First-principles data

When zircon-type O4SiZr is calculated with r2SCAN, the calculated minimum direct band gap is 5.46 eV. We ran r2SCAN+rVV10 on AtRhTe in C2/m, No. 12 and found that its calculated minimum direct band gap is 0.44 eV and its calculated fundamental gap including spin–orbit effects is 0.00 eV. We ran r2SCAN on h-O3W in P6/mmm, No. 191 and found that its calculated minimum direct band gap is 1.75 eV and its calculated fundamental gap including spin–orbit effects is 0.90 eV. Experiment gives O3W (P21/c) a smallest direct gap of 3.5 eV (direct optical gap, photoelectrochemical). Experiment gives O3W (hexagonal, P6/mmm) an optical gap of 3.17 eV (nanostructure, hydrothermal nanosheet film grown with 20% ethanol, UV-Vis Tauc plot). When a random solid solution of TiSe0.514S1.486 in P-3m1, No. 164 is calculated with HSE06, the calculated minimum direct band gap is 1.00 eV. When F8Hg2Zn in P-1, No. 2 is calculated with r2SCAN+rVV10, the calculated minimum direct band gap is 0.53 eV and the calculated fundamental gap including spin–orbit effects is 0.32 eV. We ran r2SCAN on chalcopyrite As2MgSi and found that its calculated minimum direct band gap is 1.53 eV. In experiments on As2MgSi (I-42d), the band gap is 1.83 eV. When AgInTe2 in I-42d, No. 122 is calculated with r2SCAN+rVV10, the calculated minimum direct band gap is 0.56 eV and the calculated fundamental gap including spin–orbit effects is 0.37 eV. When AgInTe2 (I-42d) is measured, the smallest direct gap is 1.12 eV (300 K, absorption) and the band gap is 0.96 eV. When C5H2N2O6U in C2/c is calculated with r2SCAN+rVV10, the calculated minimum direct band gap is 2.28 eV and the calculated fundamental gap including spin–orbit effects is 2.12 eV. When Ca3Si8P14 in P21/c is calculated with r2SCAN, the calculated minimum direct band gap is 1.52 eV. When O6Pb2TiZr in P4mm, No. 99 is calculated with r2SCAN, the calculated minimum direct band gap is 3.38 eV and the calculated fundamental gap including spin–orbit effects is 2.62 eV. When GdNbO4 in C2/c is calculated with r2SCAN, the calculated minimum direct band gap is 4.30 eV. When it is measured, the band gap is 4.93 eV (monoclinic fergusonite, powder, UV-vis diffuse reflectance). When BrClPd in P21/c, No. 14 is calculated with r2SCAN+rVV10, the calculated minimum direct band gap is 1.22 eV. We ran r2SCAN on Al2P4Sr3 in C2/c, No. 15 and found that its calculated minimum direct band gap is 1.63 eV. We ran r2SCAN on Ga3O7P in R3m, No. 160 and found that its calculated minimum direct band gap is 4.22 eV. When CaO4Sc2 in Pnma, No. 62 is calculated with r2SCAN, the calculated minimum direct band gap is 4.03 eV. We ran r2SCAN on CdMgP4Si2 in I-4, No. 82 and found that its calculated minimum direct band gap is 1.72 eV.